Simulation summary

Calculations on cubic CrAu3 intermetallic (Pm-3m) with rVV10 (remark: without LO-TO splitting) yield a highest phonon wavenumber at q = 0 (without LO–TO splitting) of 166 cm^-1. With DFT (PBEsol), we obtain for orthorhombic BaZnTe2O7 (Ama2) (remark: without LO-TO splitting) a highest phonon wavenumber at q = 0 (without LO–TO splitting) of 759 cm^-1. Calculations on TlHPbF6 (P1) with SevenNet-0 (machine-learned potential) (remark: without LO-TO splitting) yield a highest phonon wavenumber at q = 0 (without LO–TO splitting) of 1443 cm^-1. Calculations on tetragonal platinum sulfide (PtS) (P42/mmc) (+1% strain applied along the [100] axis) with DFT (PBEsol) (remark: without LO-TO splitting) yield a highest phonon wavenumber at q = 0 (without LO–TO splitting) of 475 cm^-1. Calculations on orthorhombic ordered CuIn0.5Ga0.5SeS (Fmm2) (-1.5% strain applied along the [010] axis) with DFT (PBEsol) (remark: without LO-TO splitting) yield a highest phonon wavenumber at q = 0 (without LO–TO splitting) of 325 cm^-1. Calculations on rhombohedral barium silver antimonide (Ba2AgSb) (R3m) with DFT (PBEsol) (remark: without LO-TO splitting) yield a highest phonon wavenumber at q = 0 (without LO–TO splitting) of 111 cm^-1. With hybrid DFT (HSE06), we obtain for MgSe2 (R-3m) (+2.4% biaxial strain in the (0001) plane) (remark: without LO-TO splitting) a highest phonon wavenumber at q = 0 (without LO–TO splitting) of 295 cm^-1. Calculations on tetragonal Al2PBi (I-42d) with PET-OMAD-S (machine-learned potential) (remark: without LO-TO splitting) yield a highest phonon wavenumber at q = 0 (without LO–TO splitting) of 413 cm^-1. With r2SCAN+D3(BJ)-ATM, we obtain for rhombohedral ordered Cs1.5Li1.5Bi (R-3m) (remark: without LO-TO splitting) a highest phonon wavenumber at q = 0 (without LO–TO splitting) of 432 cm^-1. Calculations on tetragonal MgAg4Zn2Ga intermetallic (P4/mmm) with MACE-MPA-0 (machine-learned potential) (remark: doubtful: it relaxed to a cell whose proportions differ from the given one's by over 8%; without LO-TO splitting) yield a highest phonon wavenumber at q = 0 (without LO–TO splitting) of 230 cm^-1. With DFT (PBEsol), we obtain for orthorhombic tungsten vanadium carbide (W3VC4) (Amm2) (remark: without LO-TO splitting) a highest phonon wavenumber at q = 0 (without LO–TO splitting) of 740 cm^-1. With DFT (r2SCAN), we obtain for MnNi4Ga3 (R-3m) (remark: without LO-TO splitting) a highest phonon wavenumber at q = 0 (without LO–TO splitting) of 252 cm^-1. With DFT (PBEsol), we obtain for tetragonal ordered Sn0.3Si0.7 (I-4m2) (-3% strain applied along the [110] axis) (remark: without LO-TO splitting) a highest phonon wavenumber at q = 0 (without LO–TO splitting) of 469 cm^-1. With DFT (PBEsol), we obtain for cubic Rb2ScO6Cl (Fm-3m) (remark: without LO-TO splitting) a highest phonon wavenumber at q = 0 (without LO–TO splitting) of 611 cm^-1. Calculations on tetragonal NbAuAl intermetallic (I4mm) with DFT (PBEsol) (remark: without LO-TO splitting) yield a highest phonon wavenumber at q = 0 (without LO–TO splitting) of 322 cm^-1. Calculations on cubic barium gold phosphide (Ba2AuP) (Fm-3m) with DFT (r2SCAN) (remark: without LO-TO splitting) yield a highest phonon wavenumber at q = 0 (without LO–TO splitting) of 140 cm^-1. Measurements on Si3N4 (beta, P63/m) find a highest zone-centre phonon of 1045 cm⁻¹ (ceramic, 300 K, micro-Raman). Calculations on cubic Si3N4 with non-SCC DFTB (tight binding) (remark: without LO-TO splitting) yield a highest phonon wavenumber at q = 0 (without LO–TO splitting) of 804 cm^-1. With DFT (PBEsol), we obtain for tetragonal lanthanum rhodium aluminum silicide (La2Rh2AlSi) (P4mm) (remark: without LO-TO splitting) a highest phonon wavenumber at q = 0 (without LO–TO splitting) of 333 cm^-1. With PET-MAD-S 1.6 (machine-learned potential), we obtain for trigonal magnesium beryllium zinc telluride (MgBeZnTe3) (P3m1) (remark: without LO-TO splitting) a highest phonon wavenumber at q = 0 (without LO–TO splitting) of 453 cm^-1. Calculations on cubic strontium indium fluoride (SrInF6) (Fm-3m) with DFT (r2SCAN) (remark: without LO-TO splitting) yield a highest phonon wavenumber at q = 0 (without LO–TO splitting) of 517 cm^-1. With EAM (force field), we obtain for trigonal Zr2PdAu3Al2 intermetallic (P3m1) (remark: without LO-TO splitting) a highest phonon wavenumber at q = 0 (without LO–TO splitting) of 241 cm^-1. With DFT (r2SCAN), we obtain for L10 TaIr (+1% strain applied along the [100] axis) (remark: without LO-TO splitting) a highest phonon wavenumber at q = 0 (without LO–TO splitting) of 175 cm^-1. Calculations on Ba2Ag2S2Se (C2/m) with SevenNet-l3i5 (machine-learned potential) (remark: without LO-TO splitting) yield a highest phonon wavenumber at q = 0 (without LO–TO splitting) of 213 cm^-1. Calculations on orthorhombic yttrium nickel boride (YNiB2) (Amm2) (at p = 4 GPa) with hybrid DFT (HSE06) (remark: without LO-TO splitting) yield a highest phonon wavenumber at q = 0 (without LO–TO splitting) of 1061 cm^-1.